Simulation summary

Calculations on BiTeI (space group P3m1) with BLYP (remark: it relaxed far from the starting structure) yield an ε(0) of 18.
Calculations on β-GaS with PBE0 yield an ε(0) of 7. In experiments on GaS (P63/mmc), the static permittivity is 8.63 (average over crystal directions).